crystal & symmetry & system & theory & remark & result & experiment \\
\hline
LaYAuCuO$_4$ & P$\bar{6}$m2 & Mn$_\text{Cu}$, 1 of 6 replaced & PBEsol+U & - & calculated largest gap near E$_F$ 1.003 eV; calculated HOMO-LUMO gap 0.647 eV & - \\
BaSeS$_3$(100) & P2$_1$/m & 21.7-Å-thick slab & DFT-PBEsol & - & EA 3.77 eV & - \\
monoclinic hafnia(001) & - & 5.3-Å-thick slab & HSE06@PBE & - & EA 2.28 eV & HfO2 (phase not stated): electron affinity 2.5 eV \\
WMoSe$_3$Te & C2/m & - & rev-vdW-DF2 & - & conduction-band effective mass 0.54 m₀ & - \\
KCo2In9 & P6/mmm & Ni substituting for Co, 1 in 4 & vdW-DF & doubtful & D(E) averaged from about 0.4 eV below to about 0.4 eV above E$_F$ 0.317 states/eV per atom & - \\
Hf3TiC4 & R-3m & neutral C vacancy (next to 6 Hf), 32-atom cell, from the pure elements & DFT (LDA) & - & defect formation enthalpy ΔH$_f$ 1.50 eV & - \\
WP & P-6m2 & (11-20) surface, 6.4 Å film & MACE-MPA-0 (machine-learned potential) & - & E$_{surf}$ 2.16 J m⁻² & - \\
TiAlAs & Fdd2 & (010) surface, 4.4 Å film & DFT-PBE & - & average nearest-neighbor distance ⟨d$_{NN}$⟩ 2.576 Å; z$_{max}$ − z$_{min}$ of the slab's atomic positions 2.752 Å; smallest interatomic separation 2.532 Å & - \\
InAlO$_3$ & R32 & Cd$_\text{In}$, 1 of 8 replaced & DFT-PBE & - & lattice parameter a 5.252 Å; c-axis length 13.76 Å; mean dopant–neighbour distance over the 6 closest atoms 2.301 Å; volume change per atom 0.448 % & - \\
cubic indium phosphide(110) & F$\bar{4}$3m & 10.4-Å-thick slab & DFT-PBEsol & - & E$_{surf}$ 0.69 J m⁻² & surface energy 0.86 J/m² (single crystal, (110) face, indentation bend fracture) \\
Nb$_2$W$_2$S$_3$Se$_5$ & P3m1 & neutral V$_\text{S}$ (site 3 of 3), 36 atoms per supercell & rev-vdW-DF2 & doubtful & D(E) averaged from about 0.4 eV below to about 0.4 eV above E$_F$ 0.387 states/eV per atom & - \\
TiIn$_3$O$_6$ & R3 & - & DFT-PBE & - & D(E) averaged from about 0.4 eV below to about 0.4 eV above E$_F$ 0.279 states/eV per atom; spin polarization around the Fermi energy 29.46 %; largest local magnetic moment (spin contribution) 0.208 μB; excess enthalpy over a mechanical mixture of R$\bar{3}$c Ti$_2$O$_3$ and R$\bar{3}$c In$_2$O$_3$ 38.05 meV per atom & - \\
bulk Janus 3R-MoSSe & - & 2D slab, 3 ML & HSE03 & doubtful & E$_{vac}$ − E$_{VBM}$ 4.25 eV & - \\
wurtzite ZnTe & P63mc & (11-20) surface, 8.7 Å film & HSE06@PBE & - & E$_{vac}$ − E$_{VBM}$ 5.88 eV & ZnTe (phase not stated): ionisation energy 5.76 eV (photothreshold) \\
CoNiSi$_2$ & - & thin (110)-oriented layer, film thickness ca. 9 Å, Miller indices {110} in the underlying tetragonal lattice, Fe substitution at the outermost Co positions & DFT-PBE & - & D(E) averaged from about 0.2 eV below to about 0.2 eV above E$_F$ 0.719 states/eV per atom; spin polarization around the Fermi energy -32.32 %; largest local magnetic moment (spin contribution) 1.360 μB & - \\
Ga$_3$PAs$_2$(100) & Imm2 & 7.9-Å-thick slab & DFT-PBEsol & - & calculated energy gap 0.98 eV & - \\
Co2Cu2Al & I4/mmm & (001) surface, 14.6 Å film & DFT-PBE & - & calculated energy gap 0.00 eV & - \\
Fe$_2$Co & Fmmm & - & MEAM (force field) & - & V/N 11.5 Å³/atom & - \\
Ge$_3$Si & P3m1 & neutral Si$_\text{Ge}$ (site 3 of 6), 32 atoms per supercell & HSE06@PBE & - & calculated largest gap near E$_F$ 0.884 eV; calculated HOMO-LUMO gap 0.884 eV & - \\
HfTiO4 & Pc & (010) surface, 15.0 Å film & DFT-PBE & - & E$_{vac}$ − E$_{VBM}$ 7.25 eV & - \\
Al$_2$PAs(11$\bar{2}$0) & R3m & 15.8-Å-thick slab & DFT (LDA) & - & EA 4.66 eV & - \\
BaPbZrSnO$_6$ & F$\bar{4}$3m & - & SevenNet-l3i5 (machine-learned potential) & - & formation energy from the elements -2.31 eV per atom & - \\
HfZrTiSiO$_8$ & P2 & - & SevenNet-0 (machine-learned potential) & - & formation energy from the elements -3.07 eV per atom & - \\
cubic tungsten(VI) oxide & - & - & DFT-PBE & - & lattice parameter a 3.821 Å & a = 3.772 Å (powder) \\